Task: estimate the GW (G0W0@r2SCAN) result for In$_{4}$GaP$_{4}$Sb in Imm2 (6 GPa).
Answer: theoretical band-gap energy 1.24 eV

Measurements on unstrained SrCuO2 (Cmcm) find a density of 5.32 g/cm³ (single crystal, X-ray density). Measurements on unstrained SrCuO2 (P4/mmm) find a = 3.926, c = 3.432 Å (powder).
Task: estimate the DFT-r2SCAN result for infinite-layer SrCuO$_{2}$ in P4/mmm (+1.6% (001) biaxial strain).
Answer: unit-cell edge length a 3.968 Å, unit cell dimension c 3.422 Å, density ρ 5.646 g/cm^3, average distance from each atom to its closest neighbor 2.143 Å, shortest Sr–neighbor distance in the first coordination shell 2.620 Å and maximum distance from Sr to its first-shell neighbors 2.620 Å

Task: estimate the DFT-PBEsol result for ZrRhAs in F$\bar{4}$3m.
Answer: effective mass of electrons 0.31 m_0

Q: What does PBEsol+SOC give for ReRhCoSi in F$\bar{4}$3m?
A: The electronic DOS in a window of about ±0.2 eV centered on the Fermi energy is 1.580 states/eV per atom, the largest local magnetic moment (spin contribution) is 1.092 μB and the maximum absolute site-resolved orbital moment m$_{orb}$ is 0.103 μB.

Q: What does DFT-HSE06 give for Sc$_{2}$P in P4/nmm?
A: The incompressibility is 100 GPa.

Task: estimate the WC result for HfPd$_{3}$ in Pm$\bar{3}$m.
Answer: theoretical band-gap energy 0.00 eV

Task: estimate the DFT-PBEsol result for Ti$_{3}$V$_{3}$C$_{5}$N in P4/mmm.
Answer: volume 9.2 Å³ per atom

Task: estimate the DFT-r2SCAN result for BaAsF in Cmcm (-2% biaxial strain in the (001) plane).
Answer: unit-cell edge length a 4.422 Å, unit-cell parameter b 14.45 Å, unit cell dimension c 4.366 Å, density ρ 5.505 g/cm^3, average distance from each atom to its closest neighbor 2.579 Å and shortest F–neighbor distance in the first coordination shell 2.618 Å

Task: estimate the PET-OMAD-S (machine-learned potential) result for Zr$_{3}$Ga in Pm$\bar{3}$n.
Answer: volume 20.0 Å³ per atom

Q: What does HSE12s give for Zr$_{2}$Te in P$\bar{3}$m1?
A: The volume is 24.4 Å³ per atom.

Q: What does PET-MAD-S 1.6+D3(BJ) (machine-learned potential) give for calcium hexafluorotitanate in Fm$\bar{3}$m?
A: The ΔH$_{f}$ is -3.93 eV/atom.

Q: What does DFT-r2SCAN give for lanthanum orthoantimonate in C2/c (remark: doubtful)?
A: The harmonic mean of the directional hole effective masses is 3.067 m_0.

Q: What does DFT-HSE06 give for La$_{3}$RuZn$_{2}$ in P4/mmm (-0.8% (001) biaxial strain)?
A: The volume is 25.3 Å³ per atom.

Q: What does DFT-PBEsol give for Be$_{2}$CdZn$_{2}$Te$_{5}$ in I$\bar{4}$m2?
A: The harmonic mean of the directional hole effective masses is 0.255 m_0, the G$_{VRH}$ is 25.34 GPa, the Young's modulus (Voigt–Reuss–Hill average) is 65.40 GPa, the C$_{11}$ is 90.59 GPa and the C$_{12}$ is 23.18 GPa.

Q: What does PET-OMAD-S+D3(BJ) (machine-learned potential) give for HfZrSe$_{10}$ in Amm2?
A: The G$_{VRH}$ is 18.70 GPa, the Young's modulus (Voigt–Reuss–Hill average) is 48.22 GPa, the highest phonon frequency at q = 0 for the cell used in the calculation is 299.3 cm⁻¹, the ΔE$_{mix}$ vs. Cmcm ZrSe$_{5}$ and Cmcm HfSe$_{5}$ is -0.084 meV atom⁻¹ and the Voigt-Reuss-Hill Poisson ratio ν$_{VRH}$ is 0.289.

Q: What does HSE12 give for Pb$_{3}$CdSSe$_{3}$ in Imm2 (-0.5% (001) biaxial strain)?
A: The theoretical lowest direct bandgap is 1.737 eV.

Task: estimate the r2SCAN+rVV10 result for Ga$_{2}$PSb in R3m.
Answer: theoretical band-gap energy 0.00 eV

Task: estimate the SevenNet-0 (machine-learned potential) result for Sc$_{2}$ZrO in Cmmm (remark: doubtful: it relaxed to a cell whose proportions differ from the given one's by over 8%).
Answer: ΔH$_{f}$ -1.57 eV/atom

Q: What does DFT-HSE06 give for zircon scandium vanadate (remark: doubtful: it includes the strain energy of another functional's geometry)?
A: The ΔH$_{f}$ is -3.05 eV/atom.

Q: What does DFT-r2SCAN give for SiGe in R3?
A: The electronic DOS in a window of about ±0.2 eV centered on the Fermi energy is 0.073 states/eV per atom.

Q: What does DFT-r2SCAN give for Hg$_{8}$Se$_{5}$Te$_{3}$ in P3m1 (same cell size and shape as Cd$_{8}$Se$_{5}$Te$_{3}$)?
A: The average distance from each atom to its closest neighbor is 2.701 Å and the average nearest-neighbor distance at the 4-coordinate Hg site is 2.728 Å.

Q: What does DFT-r2SCAN give for Sc5Nb2O12 in C2/m (-1% biaxial strain in the (100) plane)?
A: The volume is 11.4 Å³ per atom.

Task: estimate the DFT (LDA) result for Ga$_{2}$AlBAs$_{4}$ in R3m.
Answer: theoretical lowest direct bandgap 0.262 eV

Q: What does DFT-r2SCAN give for Pb$_{4}$CdSTe$_{4}$ in R$\bar{3}$m (+0.8% (0001) biaxial strain) (remark: without LO-TO splitting)?
A: The highest optical phonon frequency at Γ is 186 cm⁻¹.

Task: estimate the DFT-HSE06 result for NaCuGaBO$_{4}$ in I$\bar{4}$.
Answer: theoretical band-gap energy 2.41 eV

Task: estimate the DD-RSH-CAM result for Sr$_{2}$SSe in R$\bar{3}$m.
Answer: theoretical band-gap energy 3.77 eV

Q: What does TM give for LuInSi2O7 in C2?
A: The effective mass of electrons is 0.43 m_0.

Task: estimate the DFT-r2SCAN result for Cu$_{2}$InAlSe$_{4}$ in I$\bar{4}$2m.
Answer: unit-cell edge length a 5.694 Å, unit cell dimension c 11.35 Å, density ρ 5.277 g/cm^3 and average distance from each atom to its closest neighbor 2.439 Å

Q: What does DFT-HSE06 give for Mo2P3 in P-6m2 (+0.75% biaxial strain in the (0001) plane)?
A: The theoretical band-gap energy is 0.00 eV.

Q: What does r2SCAN+D3(BJ) give for Mo$_{3}$S$_{2}$SeTe$_{3}$ in Cm?
A: The harmonic mean of the directional hole effective masses is 1.125 m_0.

Q: What does OFR2 give for orthorhombic GaAlIn2PAs3 in Pmm2, no. 25?
A: The volume is 24.5 Å³ per atom.

Task: estimate the PET-OMAD-S (machine-learned potential) result for InAl$_{2}$GaAs$_{2}$Sb$_{2}$ in Pm (biaxially strained by +1.5% in the (010) plane, cell otherwise fixed).
Answer: strain energy per atom 4.751 meV atom⁻¹ and average in-plane normal stress (+ tensile, − compressive) 1.817 GPa